LDA predicts that α-GeSe (Pnma, orthorhombic) has a volume per atom of 22 A^3/atom. Experiment gives it a volume of 22.57 Å³/atom (diffraction).
RPBE gives a (110) slab of HfWFe<sub>2</sub> (P4/mmm, tetragonal) (8.5 Å thick film) (remark: doubtful: it includes the strain energy of another functional's geometry) a surface energy of 1.9 J m⁻².